1. D019 Fe3Sn: GGA-PBE mean density of states in a window of roughly ±0.2 eV centred on EF 0.629 states/eV per atom, degree of spin polarisation around EF -3.70 %, highest spin magnetic moment among all atomic sites 2.344 Bohr magnetons [experiment: ordered moment = 2.2 μB (for Fe, saturation magnetisation)]
2. MgHgSeTe (P3m1): LDA (remark: doubtful: it includes the strain energy of another functional's geometry) E_form -0.52 eV per atom
3. Au2PbSnO4 (#164): MACE-MPA-0 (machine-learned potential) compression modulus 66 GPa
4. YSc4GaN6 (#5): GGA-PBE average volume per atom 11.8 Å3/atom
5. CoC2N2S2, freestanding sheet, +1% biaxial strain in its plane: GGA-PBE computed VBM–CBM gap 0.00 eV
6. Nb3AlC2 (#194), -1.5% uniaxial strain along [0001]: GGA-PBEsol a-axis lattice constant 3.110 angstrom, unit-cell edge length c 18.77 angstrom, D_calc 6.966 g/cm3, average nearest-neighbor distance 2.281 angstrom, shortest C–neighbor distance in the first coordination shell 2.160 angstrom, longest C bond length in the first coordination shell 2.219 angstrom
7. SnAl2 (Immm), at 2 GPa: GGA-PBE longest Sn bond length in the first coordination shell 3.183 angstrom, relative volume variation -3.289 %
8. NiAgIn (#194): GGA-PBEsol average volume per atom 16.1 Å3/atom